Calculated properties

* monoclinic ZnCoO2 in Cm: rigid-ion Morse (force field) K_0 133 GPa
* NiAu in P4/mmm, spins alternating (100) planes: r2SCAN+rVV10 max. atomic spin moment m_s 0.007 μ_B
* alpha-WB: WC density of states within about 0.2 eV of the Fermi energy 0.300 states/eV per atom
* trigonal MoSnS2Se2 in P3m1: PBE+D3(BJ) mean atomic volume 20.7 Å3/atom
* CdI2-type HfS2: PBE+D3(BJ) enthalpy of formation -1.70 eV/atom
* hexagonal Ga2ZnGeO6 in P-6m2: PBEsol density of states within about 0.2 eV of the Fermi energy 0.071 states/eV per atom
* tetragonal AlTa in P4/mmm: rSCAN mean atomic volume 16.6 Å3/atom
* cubic GaAgPdTi in F-43m: PBE density of states within about 0.2 eV of the Fermi energy 0.573 states/eV per atom, ⟨v_F⟩ 3.053 10⁵ m/s
* orthorhombic Ti3WTe8 in Imm2: rev-vdW-DF2 density of states within about 0.4 eV of the Fermi energy 0.710 states/eV per atom
* rhombohedral Au in R-3m: PBEsol calculated density 19.23 g cm⁻³, average nearest-neighbour interatomic distance 2.865 Å, unit-cell parameter a 2.865 Å, c lattice constant 21.54 Å, average nearest-neighbor distance at the 12-coordinate Au site 2.887 Å; vs observed: Au (native gold, Fm-3m): density 19.3 g/cm³
* tetragonal TiZrO4 in P-4m2, P = 2 GPa: HSE06 calculated minimum direct band gap 4.034 eV; vs observed: TiZrO4 (alloy, Pbcn) at ambient pressure: band gap 3.65 eV (diffuse reflectance at room temperature)
* monoclinic Al2In4As5Sb in Cm, (100) plane strained biaxially by -1%: r2SCAN mean atomic volume 27.2 Å3/atom
* trigonal Zr4S3Se5 in P3m1, fixed Pt4S3Se5 cell: PBEsol calculated E_g 0.00 eV
* tetragonal SnSb2Te4 in I-4m2: PBEsol mean atomic volume 32.5 Å3/atom; vs observed: SnSb2Te4 (R-3m): volume 31.94 Å³/atom (diffraction)
* B2 MnPt: WC (remark: not the ground state; doubtful) density of states within about 0.2 eV of the Fermi energy 0.659 states/eV per atom, ⟨v_F⟩ 4.703 10⁵ m/s, near-E_F spin polarization -48.53 %
* GdCo12Cu in Fm-3c: PBE+U magnetization M 0.81 μB/atom